Calculated properties

Ga4TeSeS2 (P3m1), Br substituting for Te, 1 in 4 by PBE+D3(BJ) -> a-axis lattice constant 3.770 Å, c-axis lattice parameter 15.76 Å, average distance from the impurity site to the 3 nearest atoms 2.624 Å, ΔV_atom/V_atom -0.518 %
intermetallic AlCu (P4/mmm), +1.5% biaxial strain in the (001) plane by DFT (PBEsol) -> a-axis lattice constant 2.860 Å, c-axis lattice parameter 3.170 Å
ordered Hf0.5Zr0.5S2 (P21/m) by PBE+D3(BJ) -> a-axis lattice constant 5.735 Å, b 3.618 Å, c-axis lattice parameter 12.52 Å, ρ 5.087 g/cc, mean nearest-neighbor separation 2.542 Å, β angle of the conventional unit cell 90.02 deg
GeSi2N4 (Pm), O(N) (site 5 of 8), 1 in every 16 substituted by DFT (PBEsol) -> a-axis lattice constant 7.812 Å, b 2.961 Å, c-axis lattice parameter 7.835 Å, average distance from the impurity site to the 3 nearest atoms 1.881 Å, ΔV_atom/V_atom 1.229 %
AgCl (R-3m), S substituting for Cl, under +2.4% of biaxial strain in the (111) plane, 1 in 16 by DFT (PBEsol) -> a-axis lattice constant 3.942 Å, c-axis lattice parameter 9.073 Å, average distance from the impurity site to the 6 nearest atoms 2.504 Å, ΔV_atom/V_atom 0.262 %
α-quartz SiO2 (P3221) by DFT (PBEsol) -> a-axis lattice constant 4.959 Å, c-axis lattice parameter 5.452 Å; vs measured: a = 4.913, c = 5.404 Å (quartz (low, below 573 C))
luzonite Al0.25Ga0.75As (P-43m), Sn(Ga), 1 in every 12 substituted by DFT (PBEsol) -> a-axis lattice constant 5.733 Å, average distance from the impurity site to the 4 nearest atoms 2.642 Å, ΔV_atom/V_atom 2.329 %
Ga2AlPAs2 (P3m1) by DFT (PBEsol) -> a-axis lattice constant 3.957 Å, c-axis lattice parameter 9.688 Å, ρ 4.391 g/cc, mean nearest-neighbor separation 2.406 Å, shortest nearest-neighbor distance 2.369 Å
CdHgPCl (Pmm2) by rev-vdW-DF2 -> a-axis lattice constant 4.506 Å, b 4.512 Å, c-axis lattice parameter 5.541 Å
akimotoite (MgSiO3) by DFT (PBE) -> a-axis lattice constant 4.782 Å, c-axis lattice parameter 13.70 Å, ρ 3.686 g/cc, mean nearest-neighbor separation 1.829 Å, shortest nearest-neighbor distance 1.784 Å; vs measured: a = 4.722, c = 13.56 Å (ilmenite, hexagonal setting, powder X-ray diffraction), density = 3.81 g/cm³ (ilmenite)
Pb2SnS3 (P-3m1) by DFT (PBE) -> a-axis lattice constant 4.212 Å, c-axis lattice parameter 10.33 Å
Sn2SiGeO8 (Pmmm) by r2SCAN meta-GGA -> a-axis lattice constant 3.002 Å, b 6.398 Å, c-axis lattice parameter 6.521 Å, ρ 6.181 g/cc, mean nearest-neighbor separation 1.901 Å, average nearest-neighbor distance around Sn (CN = 6) 2.012 Å
InAlAsSb (Pmm2), Zn(Al), 1 in every 8 substituted by DFT (PBEsol) -> a-axis lattice constant 4.274 Å, b 4.330 Å, c-axis lattice parameter 6.136 Å, average distance from the impurity site to the 4 nearest atoms 2.544 Å, ΔV_atom/V_atom -0.393 %
ordered In0.5Ga0.5As (P3m1) by DFT (PBEsol) -> a-axis lattice constant 4.143 Å, c-axis lattice parameter 6.846 Å
Co, (0001) thin film, film thickness ~12 Å by DFT (PBEsol) -> a-axis lattice constant 2.454 Å, mean nearest-neighbor separation 2.410 Å, distance between the outermost atomic planes 9.909 Å
PdCdO3 (Cc) by DFT (PBEsol) -> a-axis lattice constant 3.448 Å, b 14.20 Å, c-axis lattice parameter 5.363 Å, ρ 6.764 g/cc, mean nearest-neighbor separation 1.964 Å, β angle of the conventional unit cell 93.62 deg
ordered In0.5Ga0.5Sb (Cm) by DFT (PBE) -> a-axis lattice constant 7.874 Å, b 4.550 Å, c-axis lattice parameter 15.09 Å, ρ 5.340 g/cc, mean nearest-neighbor separation 2.753 Å, average nearest-neighbor distance around Sb (CN = 4) 2.787 Å
scandium indium nitride (Sc2InN3) (Immm), Zr(Sc), dopant: Zr, 25% by r2SCAN meta-GGA -> a-axis lattice constant 3.237 Å, b 4.575 Å, c-axis lattice parameter 9.692 Å, average distance from the impurity site to the 6 nearest atoms 2.261 Å, ΔV_atom/V_atom 1.315 %
calcium nickel lead silicide (CaNi4PbSi2) (P-6m2), Fe(Ni) (7-fold site), 1 in every 16 substituted by DFT (PBEsol) -> a-axis lattice constant 3.904 Å, c-axis lattice parameter 9.410 Å, average distance from the impurity site to the 7 nearest atoms 2.401 Å, ΔV_atom/V_atom 0.003 %
intermetallic Zr2Au (I4/mmm), Ga(Au), 1 in every 9 substituted by DFT (PBE) -> a-axis lattice constant 3.308 Å, c-axis lattice parameter 11.66 Å, average distance from the impurity site to the 12 nearest atoms 3.078 Å, ΔV_atom/V_atom -0.117 %
AgCuS (Pnma) by DFT (PBE) -> a-axis lattice constant 8.340 Å, b 4.024 Å, c-axis lattice parameter 6.642 Å
Mo2Fe, (001) film, about 13 Å thick ({110} on the underlying cubic axes) by DFT (PBE) -> a-axis lattice constant 3.147 Å, b 4.274 Å, mean nearest-neighbor separation 2.585 Å, distance between the outermost atomic planes 10.53 Å
hexagonal diamond Si (P63/mmc) by DFT (PBEsol) -> a-axis lattice constant 3.830 Å, c-axis lattice parameter 6.332 Å; vs measured: a = 3.8, c = 6.28 Å (δ, hP4, metastable, decompressed from β-Si)
GaAlNAs (P3m1) by DFT (PBE) -> a-axis lattice constant 3.609 Å, c-axis lattice parameter 18.01 Å
HfZr2CN2 (P3m1), O(N) (next to 3 Hf and 3 Zr), 1 in every 8 substituted by r2SCAN meta-GGA -> a-axis lattice constant 3.262 Å, c-axis lattice parameter 7.965 Å, average distance from the impurity site to the 6 nearest atoms 2.378 Å, ΔV_atom/V_atom 0.149 %
TiTaAl6 (Cmmm), Mo substituting for Ta, 1 in 4 by r2SCAN meta-GGA -> a-axis lattice constant 5.399 Å, b 8.515 Å, c-axis lattice parameter 5.396 Å, average distance from the impurity site to the 12 nearest atoms 2.793 Å, ΔV_atom/V_atom -0.819 %
nickel arsenide (NiAs2) (Fm-3m) by DFT (PBE) -> a-axis lattice constant 5.866 Å, ρ 6.864 g/cc, mean nearest-neighbor separation 2.540 Å, shortest nearest-neighbor distance 2.540 Å; vs measured: NiAs2 (phase not stated): density = 7.1 g/cm³
Si4GeC3 (P-43m), B(Ge), 1 in every 4 substituted by r2SCAN meta-GGA -> a-axis lattice constant 4.602 Å, average distance from the impurity site to the 4 nearest atoms 1.918 Å, ΔV_atom/V_atom -3.701 %
nickel niobium oxide (NiNbO4) (P2/c) by r2SCAN meta-GGA -> a-axis lattice constant 4.524 Å, b 5.434 Å, c-axis lattice parameter 5.028 Å, ρ 5.809 g/cc, mean nearest-neighbor separation 1.888 Å, β angle of the conventional unit cell 94.18 deg
SiP2 (Pbam) by PBE+D3(BJ) -> a-axis lattice constant 9.450 Å, b 13.85 Å, c-axis lattice parameter 3.454 Å, ρ 2.645 g/cc, mean nearest-neighbor separation 2.259 Å, avg. interlayer spacing 6.927 Å; vs measured: a = 10.08, b = 13.98, c = 3.436 Å (on the paper's own axes)
magnesium zinc tin oxide (MgZnSnO4) (Imma) by DFT (PBEsol) -> a-axis lattice constant 6.082 Å, b 6.108 Å, c-axis lattice parameter 8.608 Å, ρ 5.657 g/cc, mean nearest-neighbor separation 2.009 Å, average nearest-neighbor distance around Sn (CN = 4) 1.978 Å
intermetallic TaWMo (Fmm2) by DFT-LDA -> a-axis lattice constant 3.162 Å, b 4.510 Å, c-axis lattice parameter 13.36 Å, ρ 16.06 g/cc, mean nearest-neighbor separation 2.702 Å, shortest nearest-neighbor distance 2.679 Å